Relaxed structures from a DFT study of N on S's site in ZnS (F-43m)

They can include metastable forms and reference structures, such as a clean host or a free molecule. Learned potentials proposed many of the starting structures, and made any amorphous part.

A periodic cell (NS26Zn27, charge +1), relaxed in HSE06 with forces of up to 0.16 eV/Å left:
54
Lattice="-8.0852 0 8.0852 0 8.0852 8.0852 -8.0852 8.0852 0" pbc="T T T"
Zn -10.774 8.078 2.737
Zn -2.866 5.564 2.942
Zn -5.166 7.865 2.968
Zn -7.83 10.527 3
S -4.001 3.959 4.025
S -6.794 6.743 4.032
S -9.444 9.38 4.169
Zn -5.347 5.388 5.324
Zn -10.79 5.407 5.4
Zn -13.489 8.106 5.45
Zn -8.097 8.05 5.516
Zn -10.81 10.753 5.527
Zn -5.355 10.798 5.516
Zn -8.055 13.51 5.528
S -6.72 4.046 6.536
S -4.036 6.729 6.685
S -9.441 6.674 6.829
S -6.722 9.414 6.798
S -9.448 12.142 6.795
S -12.262 9.482 6.881
Zn -7.961 5.315 8.005
Zn -2.727 5.422 8.117
Zn -10.787 8.141 8.068
Zn -5.358 8.055 8.105
Zn -8.09 10.784 8.105
Zn -5.445 13.484 8.065
Zn -8.118 0.364 8.196
Zn -5.762 2.723 8.203
N -7.462 2.063 9.122
S -8.749 3.348 9.11
S -12.12 6.722 9.433
S -6.725 6.691 9.425
S -9.444 9.429 9.438
S -3.998 9.416 9.427
S -12.231 12.108 9.393
S -6.738 12.135 9.433
S -9.419 14.917 9.397
Zn -8.052 8.089 10.724
Zn -10.812 10.834 10.704
Zn -5.393 10.751 10.721
Zn -8.135 13.506 10.704
Zn -13.465 13.472 10.82
S -9.351 6.695 12.116
S -6.705 9.398 12.083
S -12.137 9.491 12.122
S -9.489 12.181 12.061
S -12.149 14.84 12.171
S -14.774 12.139 12.255
Zn -8.104 10.802 13.311
Zn -10.778 8.046 13.411
S -9.437 9.415 14.617
S -12.064 12.136 14.912
S -14.873 14.958 14.965
Zn -10.71 10.655 16.083

A periodic cell (NS26Zn27, net moment 1 μB), relaxed in HSE06 with forces of up to 0.14 eV/Å left:
54
Lattice="-8.0852 0 8.0852 0 8.0852 8.0852 -8.0852 8.0852 0" pbc="T T T"
Zn -5.396 2.698 2.704
Zn -8.093 5.415 2.708
Zn -10.763 8.092 2.707
S -6.724 6.763 4.02
S -9.398 9.446 4.014
S -4.046 4.035 4.051
Zn -8.093 2.706 5.428
Zn -10.783 5.398 5.403
Zn -5.406 5.398 5.4
Zn -13.474 8.092 5.423
Zn -8.089 8.092 5.377
Zn -10.783 10.779 5.398
S -9.43 6.737 6.749
S -4.045 6.732 6.75
S -6.74 9.429 6.744
S -9.435 12.12 6.749
S -6.717 4.002 6.787
S -12.167 9.449 6.786
Zn -10.755 2.704 8.09
Zn -13.472 5.417 8.089
Zn -8.091 5.375 8.094
Zn -10.805 8.09 8.091
Zn -5.393 8.094 8.097
Zn -8.085 10.785 8.098
Zn -10.785 13.483 8.109
Zn -15.965 8.301 8.305
Zn -13.698 10.594 8.315
S -6.74 6.729 9.443
N -14.825 9.426 9.446
S -9.441 9.427 9.442
S -4.039 9.43 9.443
S -12.168 12.086 9.425
S -6.737 12.129 9.442
S -9.403 14.851 9.427
S -9.396 4 9.467
S -12.163 6.766 9.461
Zn -13.686 8.298 10.585
Zn -15.955 10.593 10.577
Zn -10.781 5.4 10.778
Zn -8.086 8.095 10.789
Zn -10.806 10.79 10.795
Zn -13.475 13.464 10.792
S -9.433 6.734 12.138
S -12.164 9.407 12.102
S -6.74 9.427 12.148
S -14.843 12.088 12.1
S -9.437 12.122 12.141
S -12.13 14.82 12.138
Zn -10.783 8.108 13.484
Zn -13.473 10.789 13.461
Zn -16.159 13.484 13.483
S -12.129 12.118 14.834
S -9.397 9.401 14.869
S -14.843 14.852 14.866

A periodic cell (NS26Zn27, charge -1), relaxed in HSE06 with forces of up to 0.11 eV/Å left:
54
Lattice="-8.0852 0 8.0852 0 8.0852 8.0852 -8.0852 8.0852 0" pbc="T T T"
Zn -5.397 2.698 2.704
Zn -8.095 5.418 2.709
Zn -10.758 8.083 2.709
S -6.723 6.769 4.017
S -9.402 9.448 4.022
S -4.045 4.04 4.053
Zn -8.094 2.708 5.428
Zn -10.783 5.393 5.402
Zn -5.411 5.398 5.398
Zn -13.47 8.083 5.425
Zn -8.092 8.082 5.377
Zn -10.785 10.765 5.4
S -4.042 6.735 6.747
S -6.741 9.431 6.744
S -9.436 12.127 6.746
S -6.716 4.008 6.786
S -9.43 6.731 6.754
S -12.165 9.45 6.784
Zn -10.752 2.706 8.096
Zn -13.472 5.42 8.085
Zn -8.093 5.364 8.096
Zn -10.808 8.084 8.085
Zn -5.392 8.09 8.096
Zn -8.088 10.786 8.094
Zn -10.781 13.48 8.113
Zn -15.966 8.313 8.306
Zn -13.699 10.58 8.309
S -6.74 6.728 9.444
N -14.826 9.438 9.441
S -9.441 9.429 9.438
S -4.037 9.432 9.445
S -12.164 12.089 9.42
S -6.738 12.133 9.44
S -9.401 14.855 9.426
S -9.399 4.005 9.476
S -12.163 6.77 9.462
Zn -13.687 8.304 10.57
Zn -15.956 10.571 10.591
Zn -10.782 5.396 10.769
Zn -8.088 8.093 10.788
Zn -10.807 10.79 10.792
Zn -13.473 13.451 10.792
S -9.433 6.738 12.141
S -12.165 9.412 12.099
S -6.741 9.43 12.149
S -14.845 12.092 12.106
S -9.434 12.122 12.139
S -12.131 14.818 12.136
Zn -10.783 8.112 13.484
Zn -13.47 10.788 13.46
Zn -16.152 13.483 13.487
S -12.127 12.119 14.839
S -9.4 9.411 14.871
S -14.841 14.858 14.869

A periodic cell (NS26Zn27, net moment 1 μB), relaxed in HSE06:
54
Lattice="-8.0852 0 8.0852 0 8.0852 8.0852 -8.0852 8.0852 0" pbc="T T T"
Zn -8.091 5.4 2.708
Zn -2.699 5.393 2.698
Zn -10.755 8.099 2.696
S -6.728 6.764 4.019
S -9.371 9.461 3.992
S -4.048 4.029 4.054
Zn -10.784 5.397 5.401
Zn -5.398 5.398 5.396
Zn -13.489 8.086 5.414
Zn -8.082 8.097 5.377
Zn -2.696 8.098 5.401
Zn -10.779 10.778 5.395
Zn -8.083 13.479 5.401
S -9.439 6.755 6.739
S -6.734 9.434 6.74
S -6.749 4.013 6.783
S -4.048 6.732 6.751
S -12.187 9.441 6.805
S -9.436 12.114 6.752
Zn -10.756 2.697 8.083
Zn -13.47 5.398 8.091
Zn -8.103 5.408 8.093
Zn -10.801 8.085 8.108
Zn -5.393 8.097 8.095
Zn -8.082 10.774 8.1
Zn -10.778 13.485 8.1
Zn -13.631 10.703 8.238
Zn -15.975 8.253 8.265
S -9.397 4.015 9.45
S -6.74 6.743 9.444
S -9.441 9.433 9.449
S -4.036 9.434 9.438
S -12.168 12.095 9.45
S -6.74 12.123 9.443
S -9.394 14.852 9.427
S -12.163 6.759 9.459
N -14.854 9.363 9.475
Zn -13.659 8.25 10.608
Zn -15.959 10.68 10.586
Zn -8.091 8.091 10.793
Zn -10.802 10.773 10.811
Zn -5.398 10.774 10.782
Zn -13.474 13.494 10.805
S -9.435 6.73 12.139
S -12.167 9.399 12.105
S -6.744 9.433 12.143
S -14.826 12.103 12.107
S -9.437 12.126 12.139
S -12.117 14.842 12.14
Zn -13.462 10.783 13.464
Zn -8.109 10.773 13.501
S -12.124 12.122 14.832
S -9.397 9.4 14.872
S -14.835 14.841 14.864

A periodic cell (NS26Zn27, charge +3, net moment 2 μB), relaxed in HSE06 with forces of up to 0.15 eV/Å left:
54
Lattice="-8.0852 0 8.0852 0 8.0852 8.0852 -8.0852 8.0852 0" pbc="T T T"
Zn -2.944 5.641 2.995
Zn -5.185 7.88 2.977
Zn -8.128 10.832 3.515
S -4.025 3.977 4.038
S -6.809 6.757 4.039
S -9.551 9.342 4.24
Zn -5.367 5.41 5.32
Zn -8.08 8.053 5.52
Zn -5.352 10.78 5.526
Zn -10.862 10.794 5.564
Zn -8.1 13.559 5.564
S -6.739 4.046 6.575
S -4.055 6.742 6.705
S -9.486 6.696 6.797
S -12.207 9.4 6.826
S -6.733 9.427 6.793
S -9.448 12.139 6.792
Zn -7.806 5.596 7.829
Zn -2.898 10.507 7.835
Zn -5.443 2.771 7.999
Zn -2.728 5.423 8.097
Zn -10.763 8.13 8.126
Zn -5.372 8.068 8.105
Zn -8.097 10.79 8.115
Zn -5.437 13.461 8.13
N -7.31 1.911 8.839
S -8.385 2.983 9.228
S -12.142 6.747 9.44
S -12.207 12.118 9.402
S -9.427 14.898 9.404
S -6.723 6.71 9.462
S -9.439 9.444 9.452
S -4.017 9.417 9.462
S -6.752 12.128 9.451
Zn -8.078 8.116 10.748
Zn -10.808 10.814 10.718
Zn -5.42 10.774 10.75
Zn -8.118 13.5 10.718
Zn -13.438 13.487 10.792
Zn -10.789 16.138 10.793
S -9.478 12.168 12.048
S -9.367 6.721 12.129
S -6.729 9.42 12.1
S -12.152 9.503 12.129
S -12.132 14.826 12.15
S -14.724 12.252 12.337
Zn -8.121 10.814 13.305
Zn -10.807 8.06 13.407
Zn -10.773 13.471 13.447
Zn -5.4 8.103 13.46
S -9.446 9.433 14.662
S -12.086 12.184 14.89
S -14.789 14.903 14.91
Zn -8.166 8.133 16.078

A periodic cell (NS26Zn27, charge +2, net moment 1 μB), relaxed in DD-RSH-CAM with forces of up to 0.23 eV/Å left:
54
Lattice="-8.0852 0 8.0852 0 8.0852 8.0852 -8.0852 8.0852 0" pbc="T T T"
Zn -2.918 5.609 2.939
Zn -5.209 7.903 2.941
Zn -8.182 10.892 3.323
S -4 3.961 4.019
S -6.817 6.771 4.026
S -9.521 9.352 4.23
Zn -5.363 5.406 5.299
Zn -10.766 5.383 5.413
Zn -13.477 8.095 5.41
Zn -8.095 8.031 5.549
Zn -10.857 10.772 5.572
Zn -5.324 10.787 5.561
Zn -8.071 13.552 5.567
S -6.717 4.04 6.528
S -4.054 6.741 6.677
S -6.73 9.42 6.801
S -9.454 12.149 6.796
S -9.432 6.636 6.867
S -12.237 9.431 6.87
Zn -7.883 5.344 8.014
Zn -2.641 10.579 8.017
Zn -8.128 0.199 8.069
Zn -5.59 2.734 8.101
Zn -2.736 5.438 8.099
Zn -10.755 8.124 8.093
Zn -5.366 8.061 8.104
Zn -8.098 10.79 8.113
Zn -5.425 13.446 8.09
N -7.389 1.984 8.764
S -8.553 3.139 9.116
S -12.147 6.75 9.42
S -9.443 9.441 9.45
S -12.221 12.12 9.386
S -6.752 12.136 9.445
S -9.423 14.922 9.385
S -6.722 6.704 9.452
S -4.013 9.413 9.45
Zn -8.066 8.102 10.739
Zn -10.816 10.834 10.707
Zn -5.41 10.762 10.733
Zn -8.138 13.514 10.703
Zn -13.44 13.493 10.805
Zn -10.793 16.145 10.805
S -9.487 12.18 12.046
S -9.357 6.686 12.107
S -6.705 9.399 12.09
S -12.166 9.511 12.112
S -12.121 14.818 12.179
S -14.723 12.213 12.325
Zn -8.11 10.803 13.289
Zn -10.808 8.051 13.38
S -9.447 9.409 14.599
S -14.813 14.925 14.948
S -12.018 12.129 14.954

A periodic cell (NS26Zn27, charge +1), relaxed in DD-RSH-CAM with forces of up to 0.13 eV/Å left:
54
Lattice="-8.0852 0 8.0852 0 8.0852 8.0852 -8.0852 8.0852 0" pbc="T T T"
Zn -10.777 8.079 2.749
Zn -2.815 5.514 2.892
Zn -5.181 7.879 2.927
Zn -7.823 10.521 3.022
S -3.998 3.956 4.009
S -6.794 6.752 4.02
S -9.452 9.38 4.187
Zn -5.343 5.388 5.31
Zn -5.415 0.032 5.447
Zn -10.78 5.396 5.396
Zn -8.098 8.036 5.521
Zn -10.825 10.756 5.533
Zn -5.341 10.8 5.521
Zn -8.059 13.524 5.535
S -6.713 4.049 6.537
S -4.042 6.736 6.68
S -9.453 6.672 6.838
S -6.72 9.415 6.788
S -9.446 12.139 6.794
S -12.272 9.483 6.892
Zn -7.97 5.307 8.01
Zn -2.73 5.424 8.108
Zn -10.788 8.145 8.076
Zn -5.359 8.054 8.104
Zn -8.087 10.779 8.108
Zn -5.451 13.482 8.074
Zn -8.11 0.375 8.209
Zn -5.773 2.715 8.212
N -7.462 2.064 9.148
S -8.737 3.336 9.128
S -12.107 6.71 9.428
S -6.72 6.678 9.418
S -3.985 9.412 9.418
S -12.247 12.119 9.382
S -6.743 12.13 9.447
S -9.431 14.934 9.387
S -9.442 9.436 9.451
Zn -8.044 8.082 10.718
Zn -5.386 10.741 10.716
Zn -10.825 10.839 10.696
Zn -8.14 13.518 10.695
Zn -13.466 13.473 10.832
S -9.484 12.177 12.043
S -9.346 6.694 12.099
S -6.718 9.412 12.078
S -12.146 9.491 12.11
S -12.149 14.841 12.19
S -14.774 12.149 12.272
Zn -8.11 10.806 13.32
Zn -10.778 8.04 13.396
S -9.44 9.406 14.62
S -12.062 12.149 14.922
S -14.87 14.969 14.975
Zn -10.702 10.661 16.088

A periodic cell (NS26Zn27, net moment 1 μB), relaxed in DD-RSH-CAM:
54
Lattice="-8.0852 0 8.0852 0 8.0852 8.0852 -8.0852 8.0852 0" pbc="T T T"
Zn -5.387 5.39 0.008
Zn -8.093 5.391 2.708
Zn -2.698 5.384 2.704
Zn -10.754 8.099 2.689
S -6.73 6.749 4.029
S -9.356 9.465 3.977
S -4.041 4.023 4.056
Zn -10.782 5.403 5.401
Zn -5.394 5.385 5.4
Zn -13.491 8.098 5.424
Zn -8.075 8.098 5.377
Zn -2.697 8.088 5.401
Zn -10.783 10.764 5.4
Zn -8.089 13.469 5.401
S -4.044 6.723 6.747
S -9.45 6.777 6.739
S -6.733 9.435 6.742
S -9.439 12.108 6.746
S -6.755 4.024 6.78
S -12.209 9.465 6.825
Zn -10.759 2.686 8.076
Zn -8.104 5.427 8.082
Zn -10.812 8.099 8.112
Zn -5.386 8.093 8.089
Zn -8.085 10.773 8.099
Zn -10.783 13.47 8.097
Zn -15.999 8.211 8.253
Zn -13.674 10.725 8.278
S -9.396 4.019 9.434
S -6.739 6.75 9.443
N -14.824 9.335 9.445
S -4.036 9.436 9.437
S -6.74 12.118 9.444
S -9.404 14.837 9.427
S -12.159 6.752 9.46
S -9.443 9.435 9.45
S -12.167 12.105 9.453
Zn -13.648 8.211 10.634
Zn -15.976 10.725 10.608
Zn -5.376 5.428 10.804
Zn -8.095 8.092 10.797
Zn -10.806 10.771 10.809
Zn -5.396 10.773 10.787
S -9.437 6.724 12.14
S -12.169 9.389 12.102
S -6.747 9.435 12.146
S -14.808 12.109 12.109
S -9.443 12.124 12.142
S -12.114 14.862 12.149
Zn -13.455 10.773 13.47
Zn -8.11 10.773 13.503
S -12.12 12.124 14.83
S -9.393 9.388 14.872
S -14.835 14.832 14.857

A periodic cell (NS26Zn27, charge -1), relaxed in DD-RSH-CAM:
54
Lattice="-8.0852 0 8.0852 0 8.0852 8.0852 -8.0852 8.0852 0" pbc="T T T"
Zn -5.393 2.7 2.704
Zn -8.091 5.429 2.71
Zn -10.751 8.083 2.71
S -6.708 6.775 4.018
S -9.399 9.458 4.021
S -4.046 4.045 4.055
Zn -8.09 2.702 5.433
Zn -10.781 5.39 5.397
Zn -5.412 5.396 5.401
Zn -13.476 8.086 5.431
Zn -8.092 8.081 5.37
Zn -10.784 10.77 5.399
S -4.046 6.74 6.746
S -6.737 9.43 6.737
S -9.433 12.128 6.747
S -6.708 4.002 6.79
S -9.434 6.737 6.753
S -12.165 9.461 6.782
Zn -10.751 2.703 8.096
Zn -13.475 5.424 8.093
Zn -8.09 5.363 8.094
Zn -10.813 8.088 8.091
Zn -5.394 8.09 8.096
Zn -8.085 10.782 8.093
Zn -10.784 13.482 8.109
Zn -15.957 8.31 8.312
Zn -13.698 10.569 8.313
S -6.737 6.729 9.446
N -14.826 9.436 9.444
S -9.441 9.434 9.446
S -4.038 9.427 9.447
S -12.169 12.091 9.409
S -6.743 12.133 9.445
S -9.4 14.859 9.413
S -9.392 4.002 9.476
S -12.164 6.773 9.471
Zn -13.692 8.306 10.569
Zn -15.955 10.566 10.581
Zn -10.782 5.394 10.771
Zn -8.087 8.09 10.79
Zn -10.819 10.787 10.793
Zn -13.473 13.445 10.795
S -9.437 6.737 12.138
S -12.169 9.398 12.101
S -6.739 9.433 12.143
S -14.856 12.088 12.102
S -9.428 12.118 12.131
S -12.134 14.824 12.138
Zn -10.781 8.11 13.486
Zn -13.471 10.788 13.453
Zn -16.156 13.483 13.484
S -12.132 12.123 14.838
S -9.395 9.402 14.876
S -14.854 14.857 14.87

A periodic cell (NS26Zn27, net moment 1 μB), relaxed in DD-RSH-CAM with forces of up to 0.17 eV/Å left:
54
Lattice="-8.0852 0 8.0852 0 8.0852 8.0852 -8.0852 8.0852 0" pbc="T T T"
Zn -5.386 5.392 0.008
Zn -8.09 5.401 2.706
Zn -2.7 5.386 2.702
Zn -10.747 8.103 2.697
S -6.727 6.765 4.019
S -9.353 9.477 3.974
S -4.046 4.027 4.058
Zn -10.784 5.395 5.399
Zn -5.4 5.393 5.397
Zn -13.489 8.086 5.413
Zn -8.084 8.102 5.372
Zn -2.697 8.091 5.403
Zn -10.777 10.757 5.395
Zn -8.087 13.473 5.403
S -9.446 6.764 6.731
S -6.733 9.435 6.74
S -6.763 4.017 6.783
S -4.048 6.733 6.751
S -12.202 9.449 6.819
S -9.44 12.114 6.751
Zn -10.759 2.695 8.084
Zn -8.111 5.422 8.089
Zn -10.801 8.088 8.109
Zn -5.392 8.096 8.094
Zn -8.082 10.774 8.097
Zn -10.779 13.48 8.103
Zn -15.991 8.225 8.237
Zn -13.622 10.73 8.224
S -9.398 4.022 9.442
S -6.739 6.746 9.444
S -9.438 9.436 9.45
S -4.037 9.433 9.438
S -6.743 12.122 9.445
S -9.39 14.856 9.423
S -12.16 6.757 9.458
N -14.869 9.334 9.49
S -12.171 12.097 9.46
Zn -13.635 8.221 10.627
Zn -15.962 10.709 10.593
Zn -8.092 8.09 10.794
Zn -10.799 10.768 10.814
Zn -5.395 10.776 10.782
Zn -13.469 13.506 10.813
S -9.437 6.731 12.139
S -12.17 9.394 12.104
S -6.744 9.436 12.139
S -14.818 12.112 12.111
S -9.435 12.127 12.135
S -12.108 14.851 12.144
Zn -13.461 10.781 13.467
Zn -8.113 10.769 13.495
S -12.124 12.122 14.833
S -9.396 9.398 14.874
S -14.831 14.836 14.86

A periodic cell (NS26Zn27, charge +3, net moment 2 μB), relaxed in DD-RSH-CAM with forces of up to 0.13 eV/Å left:
54
Lattice="-8.0852 0 8.0852 0 8.0852 8.0852 -8.0852 8.0852 0" pbc="T T T"
Zn -2.918 5.617 2.958
Zn -5.207 7.902 2.951
Zn -8.128 10.835 3.522
S -4.014 3.97 4.027
S -6.814 6.761 4.032
S -9.553 9.333 4.254
Zn -5.362 5.408 5.307
Zn -8.082 8.041 5.531
Zn -5.34 10.782 5.538
Zn -10.867 10.788 5.568
Zn -8.094 13.565 5.572
S -6.739 4.039 6.562
S -4.057 6.746 6.696
S -9.484 6.682 6.811
S -12.216 9.398 6.836
S -6.732 9.428 6.796
S -9.448 12.139 6.79
Zn -7.817 5.561 7.849
Zn -2.863 10.518 7.854
Zn -5.453 2.774 8.001
Zn -2.732 5.424 8.093
Zn -10.761 8.125 8.125
Zn -5.37 8.067 8.11
Zn -8.096 10.789 8.116
Zn -5.433 13.458 8.129
N -7.342 1.944 8.851
S -8.414 3.013 9.236
S -12.145 6.751 9.438
S -12.215 12.12 9.397
S -9.432 14.904 9.401
S -6.723 6.705 9.461
S -9.441 9.443 9.452
S -4.01 9.419 9.461
S -6.752 12.13 9.452
Zn -8.075 8.111 10.744
Zn -10.811 10.816 10.713
Zn -5.416 10.77 10.746
Zn -8.121 13.502 10.714
Zn -13.442 13.484 10.799
Zn -10.788 16.142 10.8
S -9.484 12.174 12.043
S -9.359 6.711 12.118
S -6.724 9.415 12.094
S -12.154 9.509 12.122
S -12.132 14.826 12.151
S -14.714 12.256 12.353
Zn -8.121 10.811 13.29
Zn -10.804 8.055 13.393
Zn -5.4 8.099 13.46
Zn -10.773 13.471 13.451
S -9.438 9.431 14.65
S -12.07 12.184 14.905
S -14.787 14.913 14.924
Zn -8.172 8.142 16.084
